First-principles data

HSE06 gives Ag2HgI4 (I-42m) a theoretical widest gap in the density of states around EF of 2.355 eV and a theoretical E_LUMO − E_HOMO of 2.355 eV. In experiments on Ag2HgI4 (I-4), the band gap is 2.45 eV (nanostructure, diffuse reflectance).
r²SCAN+SOC gives the Sr-Zr-Cu compound SrZrCu10 (Pmmm) a near-Fermi-level density of states (DOS, window half-width ≈ 0.4 eV) of 0.521 states/eV per atom.